Compound	Symmetry	Case	experiment	Method	Remark	Result
VWNb2O8	Cmm2	(001) biaxial strain, ε∥ = -4.5%, ε⊥ = 0	-	DFT-r2SCAN	-	magnetic moment 0.24 μB/atom
Ni5Lu	P6/mmm	(11-20) biaxial strain, ε∥ = +2.4%, ε⊥ = 0	-	revPBE	-	calculated band gap 0.00 eV
rock-salt KCl	Fm-3m	-	band gap = 8.7 eV (rock salt, mostly low-temperature values)	GW (G0W0@PBE)	-	calculated band gap 8.18 eV
Co4Y2Ba6O15	C2	-	-	DFT-r2SCAN	-	largest spin moment on one atom 2.920 μB
Sc2GeSiO7	C2/m	C2/m order with 100% unlike pairs	-	DFT (LDA)	doubtful	hole mass (harmonic mean over directions) 2.696 m_e
elpasolite CLYC	-	-	density = 3.31 g/cm³, a = 10.479 Å (elpasolite (cubic K2NaAlF6 type), powder X-ray diffraction)	DFT-PBE	-	density 3.192 g/cm³; mean distance to the nearest neighbour 2.869 Å; lattice constant a 10.61 Å; mean distance from the Li site to its 6 nearest neighbours 2.660 Å
AlTa2Ge	Immm	-	-	DFT-r2SCAN	-	formation energy -0.15 eV/atom
HInO2	Pmn2_1	(001)-plane biaxial strain: -1.2%	-	DFT-PBEsol	-	electron effective mass 0.23 m_e
Ga2BAs3	P3m1	(0001)-plane biaxial strain: +2%	-	DFT-HSE06	-	calculated band gap 0.43 eV
In4Se3S	P3m1	-	-	MACE-MPA-0+D3(BJ) (machine-learned potential)	-	elastic constant C44 9.81 GPa; Poisson's ratio (Hill average) 0.286
Y2Si3O9	P6_3/mcm	-	-	HSE06@PBE	-	calculated band gap 6.56 eV
HfCr2CN2	P3m1	-	-	DFT-PBE	-	magnetic moment 0.78 μB/atom
MgKCsSe2	P-4m2	-	-	DFT-r2SCAN	-	calculated band gap 2.05 eV
TaPb2YO6	P4/mmm	fixed ScPb2TaO6 cell	-	DFT-r2SCAN	-	calculated smallest direct gap 1.745 eV
Hf3Zr3TiN7	I4mm	-	-	DFT-PBE	-	lattice constant a 3.207 Å; lattice constant c 31.66 Å; density 9.744 g/cm³; mean distance to the nearest neighbour 2.227 Å
hafnium nitride iodide	-	2D slab, in-plane εxx = εyy = -1%	-	DFT-PBEsol	-	ionization potential 4.87 eV
InCs2SbBr6	Fm-3m	-	-	DFT-r2SCAN	-	shear modulus (Hill average) 8.00 GPa; Young's modulus (Hill average) 20.74 GPa; elastic constant C11 41.58 GPa; elastic constant C12 4.68 GPa; elastic constant C44 4.21 GPa
Co3NiSi8	C2/m	-	-	MACE-MPA-0 (machine-learned potential)	-	volume 13.0 Å³/atom
Ga2BaH2	P-3m1	-3% axial strain in the [0001] direction	-	DFT-r2SCAN	-	density of states within about 0.2 eV of the Fermi level 0.032 states/eV per atom; energy relative to the unstrained cell 3.026 meV/atom; uniaxial stress, positive in tension -1.786 GPa
CrCa2O2Cl2	I4/mmm	-	-	MS2	not the ground state	largest spin moment on one atom 3.510 μB
PbAu3	Fm-3m	-	-	DFT-r2SCAN	-	lowest optical phonon at the zone centre (negative if imaginary) 64.51 cm⁻¹
wurtzite indium arsenide	P6_3mc	-	InAs (P63mc): highest zone-centre phonon = 217.2 cm⁻¹ (nanostructure, 78 K, Raman scattering)	RPBE	without LO-TO splitting	highest zone-center phonon 202 cm-1
GeSi4C5	I-4m2	+2.4% axial strain in the [110] direction	-	DFT (LDA)	-	volume 10.5 Å³/atom
calcium metaniobate	Pbcn	(001)-plane biaxial strain: -0.75%	-	DFT (LDA)	doubtful	hole mass (harmonic mean over directions) 1.820 m_e